{"compound": "MgZnO2", "space_group": "R-3m", "system": "-1.6% biaxial strain in the (0001) plane", "method": "revPBE", "V/N [A^3/atom]": 10}
{"compound": "rock-salt PbSe", "method": "DFT-r2SCAN", "V/N [A^3/atom]": 29, "lab value": "volume 28.71 Å³/atom (diffraction)"}
{"compound": "Sn7Si", "space_group": "No. 156", "system": "+1.5% biaxial strain in the (0001) plane", "method": "SCAN", "V/N [A^3/atom]": 34}
{"compound": "ZrSiO4", "space_group": "No. 186", "method": "rigid-ion Morse (force field)", "V/N [A^3/atom]": 24, "lab value": "ZrSiO4 (I41/amd): volume 10.90 Å³/atom (diffraction)"}
{"compound": "Ti4GaC2Bi", "space_group": "No. 187", "method": "PET-OMat-S (machine-learned potential)", "V/N [A^3/atom]": 15}
{"compound": "γ-TiCu", "space_group": "P4/nmm", "system": "-0.5% biaxial strain in the (100) plane", "method": "DFT-PBEsol", "V/N [A^3/atom]": 14, "lab value": "unstrained TiCu (P4/nmm): volume 14.22 Å³/atom (diffraction)"}
{"compound": "Ca2FeTaO6", "space_group": "P4/mmm", "method": "DFT-PBE", "V/N [A^3/atom]": 12}
{"compound": "Ni2WSb", "space_group": "No. 225", "method": "AM05", "remark": "doubtful", "V/N [A^3/atom]": 14}
{"compound": "LaYAl2O6", "space_group": "No. 155", "system": "-0.75% biaxial strain in the (10-10) plane", "method": "DFT-PBE", "V/N [A^3/atom]": 11}
{"compound": "wurtzite ZnS", "space_group": "P63mc", "method": "PW91", "V/N [A^3/atom]": 20, "lab value": "volume 19.81 Å³/atom (diffraction)"}
{"compound": "MgCo6Ge6", "space_group": "No. 191", "system": "+1.5% biaxial strain in the (0001) plane", "method": "PET-OMAD-S (machine-learned potential)", "V/N [A^3/atom]": 13, "lab value": "unstrained MgCo6Ge6 (P6/mmm): volume 13.27 Å³/atom (diffraction)"}
{"compound": "V2InC", "space_group": "No. 194", "system": "+3% biaxial strain in the (0001) plane", "method": "DFT-r2SCAN", "V/N [A^3/atom]": 14}
{"compound": "half-Heusler DyPtBi", "system": "+0.5% biaxial strain in the (001) plane", "method": "PET-OMat-S (machine-learned potential)", "V/N [A^3/atom]": 26}
{"compound": "Ca2Cr2O5", "space_group": "Pbam", "system": "-2% biaxial strain in the (001) plane", "method": "DFT-r2SCAN", "remark": "not the ground state", "V/N [A^3/atom]": 11}
{"compound": "B2 NiAl", "space_group": "Pm-3m", "system": "-0.75% biaxial strain in the (111) plane", "method": "DFT-PBEsol", "V/N [A^3/atom]": 12, "lab value": "unstrained NiAl (Pm-3m): volume 11.96 Å³/atom (diffraction)"}
{"compound": "D023 ZrAl3", "space_group": "I4/mmm", "system": "-2% biaxial strain in the (001) plane", "method": "EAM (force field)", "V/N [A^3/atom]": 18, "lab value": "unstrained ZrAl3 (I4/mmm): volume 17.34 Å³/atom (diffraction)"}
{"compound": "HfSnSi2O8", "space_group": "No. 119", "system": "-1.5% biaxial strain in the (001) plane", "method": "DFT (LDA)", "V/N [A^3/atom]": 10}
{"compound": "Fe2NiNO", "space_group": "No. 107", "system": "-2.4% biaxial strain in the (100) plane", "method": "SevenNet-0 (machine-learned potential)", "V/N [A^3/atom]": 9}
{"compound": "Sn2GeSeTe2", "space_group": "No. 156", "system": "-0.5% biaxial strain in the (0001) plane", "method": "PET-MAD-S 1.6 (machine-learned potential)", "V/N [A^3/atom]": 30}
{"compound": "MgZnGe2O6", "space_group": "No. 146", "system": "-2% biaxial strain in the (0001) plane", "method": "DFT-PBEsol", "V/N [A^3/atom]": 10}
{"compound": "Co4GeSi", "space_group": "No. 166", "method": "DFT-PBEsol", "V/N [A^3/atom]": 12}
{"compound": "Ta4CN3", "space_group": "No. 164", "method": "DFT-PBEsol", "V/N [A^3/atom]": 11}
{"compound": "half-Heusler LaPtBi", "space_group": "No. 216", "method": "DFT-r2SCAN", "V/N [A^3/atom]": 28}
{"compound": "Cd5S4Se", "space_group": "R3m", "method": "MACE-MPA-0 (machine-learned potential)", "V/N [A^3/atom]": 27}